Calculated properties

With PBEsol, we obtain for HfNb2TiO8 [Cmm2] a theoretical band gap of 0.00 eV.

Calculations on CoHfGe2Si2 [C2, no. 5] (under 5 GPa) with PBEsol yield a theoretical band gap of 0.00 eV.

With LDA, we obtain for BiMnS3 [C2/m] a theoretical band gap of 0.38 eV.

Calculations on ScAlO3 [C2/m] (-0.75% uniaxial strain along [100]) with PET-OMat-S+D3(BJ) (machine-learned potential) yield an energy difference ΔE with respect to the unstrained lattice of 0.373 meV atom⁻¹ and a uniaxial tensile stress (negative in compression) of -1.390 GPa.

Calculations on ordered Sc0.75In0.25N [Pm-3m, no. 221] with r2SCAN0 yield a theoretical minimum vertical band gap of 2.784 eV.

With SevenNet-l3i5 (machine-learned potential), we obtain for Fe2CoSr3O6 [P4/mmm, no. 123] a single-crystal elastic constant C44 of 33.28 GPa.

With PBEsol, we obtain for SnZrPb2O6 [I4mm, no. 107] a theoretical band gap of 2.31 eV.

With LDA, we obtain for YGaAl2N4 [P3m1] a ΔHf of -1.32 eV atom⁻¹.

Calculations on ordered TlCl0.5Br0.5 [Imma, no. 74] with PET-OMAD-S (machine-learned potential) yield a bulk elastic modulus of 21 GPa.

Calculations on CdPdMn2Sb2 [R3m, no. 160] with PBEsol (remark: not the ground state) yield a density of states N(E) averaged over approximately EF ± 0.2 eV of 0.517 states/eV per atom, a spin polarization ratio near the Fermi energy of -38.94 % and a highest spin magnetic moment among all atomic sites of 4.060 Bohr magnetons.

Calculations on PdNbGe [P4/nmm, no. 129] with PBEsol yield a density of states N(E) averaged over approximately EF ± 0.2 eV of 0.670 states/eV per atom.

With PBE, we obtain for CoCu5Sn6 [P-3m1] (-2% uniaxial strain along [1-100]) a density of states N(E) averaged over approximately EF ± 0.4 eV of 0.451 states/eV per atom, an energy difference ΔE with respect to the unstrained lattice of 1.872 meV atom⁻¹ and a uniaxial tensile stress (negative in compression) of -1.486 GPa.

With LDA, we obtain for aluminum orthoniobate [P-4m2, no. 115] (under 5 GPa) (remark: doubtful) a mh* (harmonic average over directions) of 1.050 m₀.

With PBE, we obtain for InAlBi2 [P-4m2] (+2.4% biaxial strain in the (001) plane) an energy difference ΔE with respect to the unstrained lattice of 6.123 meV atom⁻¹ and an average in-plane stress (tensile positive) of 1.080 GPa.

With r²SCAN, we obtain for BiNa2SbO6 [R3, no. 146] (-1% equibiaxial strain in (0001)) an energy difference ΔE with respect to the unstrained lattice of 2.437 meV atom⁻¹ and an average in-plane stress (tensile positive) of -2.756 GPa.

With r²SCAN, we obtain for TaFeNaO4 [P4322, no. 95] a total magnetic moment per atom of 0.00 Bohr magnetons per atom.

Calculations on ordered Ge0.1875Si0.8125 [Cm, no. 8] (under uniaxial strain of +2% in the [100] direction, other dimensions fixed) with PBE0@PBE yield a theoretical band gap of 1.63 eV.

Calculations on Zn5Mg2O7 [R3m, no. 160] with LDA yield an atomic volume of 11.6 A^3/atom.

With r²SCAN, we obtain for Ga5VTi [Pmc21, no. 26] (+1% equibiaxial strain in (010)) an a-axis lattice constant of 2.749 angstrom, a cell parameter along the b axis of 8.946 angstrom, a c of 9.090 angstrom, a mass per unit volume of 6.647 g cm⁻³, an average distance from each atom to its closest neighbor of 2.670 angstrom and a distance from vanadium to the closest atom in its first coordination shell of 2.648 angstrom.

Calculations on ordered Ba0.5Sr0.5TiO3 [R3m, no. 160] (-1% equibiaxial strain in (0001)) with PBEsol yield a lowest optical phonon frequency at Γ (imaginary shown as negative) of 87.57 cm-1, a relative permittivity εr (electronic contribution, averaged over directions) of 6.282 and a direction-averaged n(0) of 2.506. Measurements on Ba0.5Sr0.5TiO3 (alloy, Pm-3m) find an electronic permittivity of 5.43 (298 K, square of refractive index, film deposited at 25% OMR, refractive index squared) and a refractive index of 2.37 (film, at 600 nm, 298 K).

Calculations on WMo3Te8 [Pm] (at 8 GPa) with LDA yield a density of states N(E) averaged over approximately EF ± 0.4 eV of 0.340 states/eV per atom.

With MACE-MPA-0 (machine-learned potential), we obtain for SnPbRb2IBr5 [Pmmm, no. 47] a lowest optical phonon frequency at Γ (imaginary shown as negative) of -70.38 cm-1.

With MACE-MPA-0 (machine-learned potential), we obtain for ordered NaGe0.5Sn0.5O2 [P-6m2, no. 187] a lowest optical phonon frequency at Γ (imaginary shown as negative) of -30.35 cm-1.

Calculations on P-copper tungsten sulfide (+3% equibiaxial strain in (001)) with PBE+D3(BJ) yield an a-axis lattice constant of 5.541 angstrom, a c of 4.977 angstrom, a mass per unit volume of 4.773 g cm⁻³, an average distance from each atom to its closest neighbor of 2.271 angstrom, a distance from tungsten to the closest atom in its first coordination shell of 2.246 angstrom and a longest W–X distance (X = first-shell neighbor) of 2.246 angstrom. Experiment gives unstrained Cu2WS4 (P-42m) a = 5.424, c = 5.234 Å (powder, X-ray diffraction).